compound; space group; system; functional; remark; result; measured
BuPO3H2 adsorbed on amorphous SiO2 with 4.1 Si-CH3 per nm²; -; coverage 0.69 per nm², intact; r²SCAN+rVV10; one small patch, and a learned potential made the glass; "net Bader charge on the adsorbate -0.03 e; vacuum level shift on adsorption 0.01 eV"; -
Sn2Au4K; I-4c2, No. 120; -; DFT (r2SCAN); -; "lattice constant a 8.966 Å; lattice constant c 8.229 Å"; a = 8.847, c = 8.178 Å (diffraction)
wurtzite GaN with La on 41.7% of the cation sites; -; stress-free, one quasi-random Ga28La20N48 cell; DFT (PBEsol); the same calculation in r2SCAN+rVV10 missed its lab check; "optical permittivity perpendicular to c 7.79; optical permittivity along c 7.78"; -
amorphous InGaZnO4 with a low mass density of 5.24 g cm⁻³; -; Ga atom (bonded to 5 O at 1.84 to 2.33 Å), defect-free, quenched sample 7; DFT (r2SCAN); "such values missed their lab check; a learned potential made the glass"; "quadrupole coupling C_Q of ⁷¹Ga 18.9 MHz; field-gradient asymmetry η 0.55"; -
OH adsorbed on hydroxylated wurtzite ZnO(10-10), with 3.0 terminal OH, 3.0 bridging OH and 3.0 H2O per nm²; -; coverage 0.75 per nm², intact; HSE06-D3//r²SCAN+rVV10; "not checked against measurements; the gap nearly closes, so it's sensitive to the cell and method; at best metastable, as a reacted form is lower in r2SCAN+rVV10"; adsorption energy (negative if bound) -0.01 eV; -
the gas-phase ligand exchange MoCl5 + SiH2I2 → MoCl4I + SiH2ClI; -; -; r²SCAN-D4//ωB97X-D3(BJ); not checked against measurements; reaction enthalpy at 298 K -23.0 kJ/mol; -
organosilicate glass (SiCOH) with 25% of its bridges as Si-CH2-Si (Si32C16O48H32 model); -; reaction Si-O + NH3 → Si-NH2 + H-O of one molecule with one Si-O bond, at one 1.64 Å bond picked as typical, with the attacked Si bonded to 2 O and 2 C, and the leaving O to 2 Si at an angle of 131° to the bond; r²SCAN+rVV10; the glass is a bond-switching model; zero-point correction to the energy of the molecule beside the bond before it reacts (relative to the free gas and the empty glass) 0.07 eV; -
lone Ir ad-atom on Ni(111); -; -; transition-state theory on RPBE; "the same calculation in r2SCAN+rVV10 missed its lab check on barriers; only a scale, as the barrier is under 3 kT"; "rate per path of hopping in the easiest direction (25 °C) 2.2e+11 s⁻¹; rate per path of hopping in the easiest direction (100 °C) 3.4e+11 s⁻¹; rate per path of hopping in the easiest direction (250 °C) 5.5e+11 s⁻¹; rate per path of hopping in the easiest direction (400 °C) 7.3e+11 s⁻¹"; -